Simulation summary

[GGA-PBEsol] monoclinic NaC2O2 [C2/m, monoclinic]: cell parameter a = 12.37 Å, unit-cell edge length b = 6.237 Å, unit-cell edge length c = 3.436 Å, crystal density = 2.039 g/cm^3, average nearest-neighbor distance = 1.484 Å, β angle of the conventional unit cell = 103.9 deg
[r²SCAN] RbKPtH2 [R3m]: cell parameter a = 5.139 Å, unit-cell edge length c = 17.57 Å, crystal density = 3.987 g/cm^3, average nearest-neighbor distance = 2.109 Å
[r²SCAN] Sc2InN3 [P-3m1], at 2 GPa: cell parameter a = 3.229 Å, unit-cell edge length c = 7.813 Å, crystal density = 5.806 g/cm^3, average nearest-neighbor distance = 2.259 Å, shortest N nearest-neighbour distance = 2.243 Å, longest N–neighbour distance in the first coordination sphere = 2.311 Å
[r²SCAN] ZnSnSb2 [I-42d], +1.2% biaxial strain in the (001) plane: cell parameter a = 6.387 Å, unit-cell edge length c = 12.52 Å, crystal density = 5.559 g/cm^3, average nearest-neighbor distance = 2.705 Å, shortest Sn nearest-neighbour distance = 2.843 Å, longest Sn–neighbour distance in the first coordination sphere = 2.843 Å [expt.: unstrained ZnSnSb2 (chalcopyrite, I-42d): a = 6.273, c = 12.546 Å (298 K), density = 5.752 g/cm³ (X-ray)]
[r²SCAN] Na2LaSbTe4 [P2/m]: cell parameter a = 7.885 Å, unit-cell edge length b = 4.533 Å, unit-cell edge length c = 7.932 Å, crystal density = 5.069 g/cm^3, average nearest-neighbor distance = 3.167 Å, β angle of the conventional unit cell = 109.2 deg
[r²SCAN] hexagonal AlB2N3 [P63mc, hexagonal], under an applied pressure of 8 GPa: cell parameter a = 2.723 Å, unit-cell edge length c = 13.49 Å, crystal density = 3.474 g/cm^3, average nearest-neighbor distance = 1.587 Å, shortest Al nearest-neighbour distance = 1.749 Å, longest Al–neighbour distance in the first coordination sphere = 1.866 Å
[r²SCAN] rhombohedral V3Mo2 [R-3m, rhombohedral], ε_[0001] = -0.75%, uniaxial: cell parameter a = 4.252 Å, unit-cell edge length c = 13.50 Å, crystal density = 8.123 g/cm^3, average nearest-neighbor distance = 2.600 Å, shortest Mo nearest-neighbour distance = 2.594 Å, longest Mo–neighbour distance in the first coordination sphere = 2.690 Å
[r²SCAN] C54 TiGe2, ε_[001] = -1.5%, uniaxial: cell parameter a = 5.071 Å, unit-cell edge length b = 8.643 Å, unit-cell edge length c = 8.601 Å, crystal density = 6.805 g/cm^3, average nearest-neighbor distance = 2.591 Å, shortest Ti nearest-neighbour distance = 2.591 Å [expt.: TiGe2 (Fddd): a = 8.611, b = 5.031, c = 8.789 Å (powder XRD, on the paper's own axes); unstrained TiGe2 (TiSi2 type, Fddd): density = 6.69 g/cm³ (X-ray)]
[HSE] chalcopyrite CdGeP2, (001) in-plane biaxial strain of -0.5%: cell parameter a = 5.733 Å, unit-cell edge length c = 10.90 Å, crystal density = 4.578 g/cm^3, average nearest-neighbor distance = 2.391 Å, shortest Cd nearest-neighbour distance = 2.560 Å, longest Cd–neighbour distance in the first coordination sphere = 2.560 Å [expt.: unstrained CdGeP2 (chalcopyrite, I-42d): a = 5.741, c = 10.775 Å (298 K), density = 4.48 g/cm³]
[r²SCAN] trigonal ordered Sn0.25Si0.75 [P3m1, trigonal], under an applied pressure of 4 GPa: cell parameter a = 3.959 Å, unit-cell edge length c = 6.593 Å, crystal density = 3.765 g/cm^3, average nearest-neighbor distance = 2.386 Å, shortest Si nearest-neighbour distance = 2.329 Å, longest Si–neighbour distance in the first coordination sphere = 2.562 Å
[GGA-PBEsol] hexagonal Sc4C2SbTe [P-6m2, hexagonal]: cell parameter a = 3.441 Å, unit-cell edge length c = 13.68 Å, crystal density = 5.363 g/cm^3, average nearest-neighbor distance = 2.481 Å
[r²SCAN] triclinic ordered CuHgInTe0.5S2.5 [P1, triclinic]: cell parameter a = 7.068 Å, unit-cell edge length b = 7.084 Å, unit-cell edge length c = 7.105 Å, crystal density = 5.982 g/cm^3, average nearest-neighbor distance = 2.394 Å